{"formula": "MAB phase Mn2AlB2", "sg": "Cmmm", "xc": "DFT (r2SCAN)", "atomic volume [Å³ per atom]": 9.6, "measured": "volume 9.35 Å³/atom (diffraction)"}
{"formula": "InPS₄", "sg": "I4̄, No. 82", "xc": "derived from DFT (r2SCAN)", "band gap of the r2SCAN starting point for G0W0 [eV]": 2.95}